Task: estimate the PBEsol result for tetragonal LuSF (P4/nmm).
Answer: single-crystal elastic constant C33 203.1 GPa, single-crystal elastic constant C44 60.92 GPa, VRH Poisson's ratio 0.271, longitudinal wave velocity of the polycrystalline aggregate 4.992 km s⁻¹, isotropic aggregate VS 2.797 km s⁻¹ and θD from the mean sound velocity 376.2 K

Q: What does r²SCAN give for monoclinic ordered MnSe0.5Te0.5 (Cm)?
A: The cell volume per atom is 28.0 Å^3/atom.

Task: estimate the HSE06 result for orthorhombic Sc4SbS2 (Cmcm).
Answer: formation energy from the elements -1.56 eV per atom

Q: What does PBEsol give for monoclinic Al2Ga5InAs8 (C2) (pressurized to 4.5 GPa)?
A: The electron effective mass is 0.08 m_0.

Q: What does PET-OMat-S (machine-learned potential) give for AgCuHgGeTe4 (C2) (I-4 order)?
A: The cell volume per atom is 31.3 Å^3/atom.

Task: estimate the r²SCAN result for tetragonal In2Co2Ir2FeMn (P-4m2) (P-4m2 ordering, 67% unlike pairs).
Answer: lattice constant a 4.298 Å, unit-cell parameter c 6.348 Å, theoretical density 11.94 g/cm3 and ⟨dNN⟩ 2.660 Å

Q: What does PBEsol+SOC give for Cr2RhPt (Cmmm) (remark: not the ground state; doubtful)?
A: The mean density of states in a window of roughly ±0.2 eV centred on EF is 1.222 states/eV per atom.

Q: What does rVV10 give for triclinic C4H6Cl10Si4 (P-1)?
A: The lowest ω_opt(Γ) (< 0 if imaginary) is 38.56 1/cm.

Q: What does HSE06 give for monoclinic WNb12O33 (-0.5% biaxial strain parallel to (100))?
A: The lattice constant a is 22.43 Å, the cell length b is 3.790 Å, the unit-cell parameter c is 17.69 Å, the theoretical density is 4.822 g/cm3, the ⟨dNN⟩ is 1.842 Å and the minimum distance from Nb to its nearest neighbors is 1.770 Å.
In experiments on WNb12O33 (C2), a = 22.3, b = 3.828, c = 17.749 Å (single crystal, single-crystal X-ray diffraction, on the paper's own axes).

Task: estimate the TM result for gamma′-Co4N.
Answer: cell volume per atom 10.1 Å^3/atom

Q: What does optB88-vdW give for trigonal MoW3S6Se2 (P3m1)?
A: The calculated band-gap energy is 0.39 eV.

Task: estimate the r²SCAN result for V2NbGa2 (P4/mbm) (-1.6% uniaxial strain along [110]).
Answer: mean density of states in a window of roughly ±0.2 eV centred on EF 0.469 states/eV per atom, energy relative to the unstrained structure 3.017 meV atom⁻¹ and uniaxial stress (tension positive) -4.082 GPa